Simulation summary

Calculations on SrZrSi2O7 (space group Cmcm, no. 63) with r2SCAN+D3(BJ) yield an energy of formation of -3.32 eV/atom.
With GFN1-xTB (tight binding), we obtain for NbS2 (space group R-3m) (-1% biaxial strain in the (0001) plane) (remark: without LO-TO splitting) a top optical phonon of 364 cm-1. Experiment gives unstrained NbS2 (3-layer polytype, R3m) a highest zone-centre phonon of 450 cm⁻¹ (Raman spectroscopy).